First-principles data

Compound, Symmetry, System, lab value, Functional, Remark, Result
Sr2ScBiO6, #148, -, -, M06-SX, -, calculated largest Eg near the Fermi energy 4.444 eV; calculated energy gap between occupied and unoccupied states 4.444 eV
In4NP3, -, "thin (11-20)-oriented layer, t ≈ 10 Å, outermost P atoms replaced with Sb", -, HSE, -, calculated VBM–CBM gap 1.21 eV
YNi4Sn6, I-42m, "(001) surface, 4.6 Å film", -, DFT-LDA, -, "near-Fermi-level density of states (DOS, window half-width ≈ 0.2 eV) 0.866 states/eV per atom"
CuGe2As3, #8, "S_As defect (next to 2 Cu and 2 Ge), on 1 of 15 sublattice sites", -, DFT-LDA, -, ΔE_sub -0.44 eV
CaLa3Te4, Cmmm, "neutral Te vacancy (next to 1 Ca and 5 La), 32-atom cell, from the pure elements", -, r²SCAN, -, E_f 4.43 eV
UHg2(10-10) slab, #191, slab thickness = 13.2 Å, -, r²SCAN, -, work function Φ 4.36 eV
orthorhombic GdVO3(001) slab, -, slab thickness = 10.5 Å, -, GGA-PBEsol, not the ground state, work function Φ 3.15 eV
Sr4Ni2AgAuAl8, #8, -, -, vdW-DF2, doubtful: it includes the strain energy of another functional's geometry, formation energy -0.46 eV/atom
LiCdInSe3, #8, "Cl_Se defect (next to 1 Cd, 2 In and 1 Li), on 1 of 18 sublattice sites", -, SCAN+rVV10, -, calculated largest Eg near the Fermi energy 1.353 eV; calculated energy gap between occupied and unoccupied states 0.000 eV
LiTcF6, #225, "neutral V_F defect, vs. pure elements, 32 atoms/cell", -, GGA-PBEsol, -, E_f 4.01 eV
Rh2O3(II)-type Fe2O3, -, "Ni_Fe defect, on 1 of 16 sublattice sites", "undoped Fe2O3 (hematite (alpha), R-3c): band gap = 2.03 eV (powder, UV-vis diffuse reflectance)", HSE, "doubtful: the run may have ended in a false, metastable or unconverged electronic or spin state", calculated largest Eg near the Fermi energy 1.670 eV; calculated energy gap between occupied and unoccupied states 1.670 eV; total spin moment per cell 52 Bohr magnetons; largest local spin magnetic moment μ_spin 4.152 Bohr magnetons
Pt9In2Bi, #123, "neutral Bi_In defect, supercell size: 24 atoms", -, HSE, -, "near-Fermi-level density of states (DOS, window half-width ≈ 0.4 eV) 0.305 states/eV per atom"
Cu2TeSe3, Cc, "(010) surface, 5.7 Å film", -, HSE12, -, calculated VBM–CBM gap 1.06 eV
Hf3Mn2Ir, P4/mmm, "(101) surface, 12.0 Å film", -, GGA-PBEsol, -, work function Φ 3.62 eV
Mg2CdHgTe4, #156, -, -, vdW-DF2, -, calculated VBM–CBM gap 0.71 eV
Zr3Ti4As4, #71, "neutral Ti_As defect (9-fold site), vs. pure elements, 33 atoms/cell", -, GGA-PBEsol, -, E_f 3.43 eV